compound & space group & case & experimental value & functional & result \\
\hline
Cr3Mo2O12 & Pbcn & (001) surface & - & r²SCAN & surface energy 0.74 J/m2 \\
Rb$_2$CaCdF$_6$ & Pmc2$_1$ & - & - & r²SCAN & magnetic moment 0.00 μB/atom \\
BaNbReO$_7$ & R$\bar{3}$ & - & - & r²SCAN & bulk modulus 67 GPa \\
LaCuOSe & P4/nmm & - & volume = 18.19 Å³/atom (diffraction) & HSE & volume 18.2 Å³/atom \\